Simulation summary

With HSE06 hybrid DFT, we obtain for Ti₃Ga₃Al₂ in Pmmm, no. 47 a lowest optical phonon frequency at Γ (imaginary shown as negative) of 117.7 cm^-1. Calculations on PdTe₅ in C2/m, no. 12 with DFT (PBEsol) yield a first-shell ⟨d⟩ at the Te site of 2.921 Å. Calculations on Hf₂TaVCr₈ in P4̄m2, no. 115 with DFT-LDA yield a D(E) averaged from about 0.4 eV below to about 0.4 eV above E_F of 0.818 states/eV per atom. With HSE06 hybrid DFT, we obtain for SrCu₂O₂ in I4₁/amd, no. 141 a lattice parameter a of 5.498 Å, a c of 9.834 Å, a ρ of 5.513 g/cm³ and a nearest-neighbor distance averaged over all atoms of 1.968 Å. Measurements on it find a = 5.469, c = 9.826 Å (powder) and a density of 5.54 g/cm³ (single crystal, X-ray density, X-ray diffraction). With r2SCAN meta-GGA, we obtain for Ni₃Ag₆InSb in Cm, no. 8 (+1% uniaxial strain along [010]) a distance from Ni to its farthest first-shell neighbor of 3.014 Å. Calculations on YScN₂ in C2, no. 5 (+1% biaxial strain in the (010) plane) with DFT (PBEsol) yield an E_strain of 3.105 meV/atom and an average in-plane stress (tensile positive) of 4.019 GPa. Calculations on 1T-TiS₂ (-1% uniaxial strain along [0001]) with r2SCAN+D3(BJ) yield a strain averaged over the two transverse directions of 0.060 %. Calculations on Ta2VWN4 in P3m1 with MVS yield a D(E) averaged from about 0.2 eV below to about 0.2 eV above E_F of 0.238 states/eV per atom.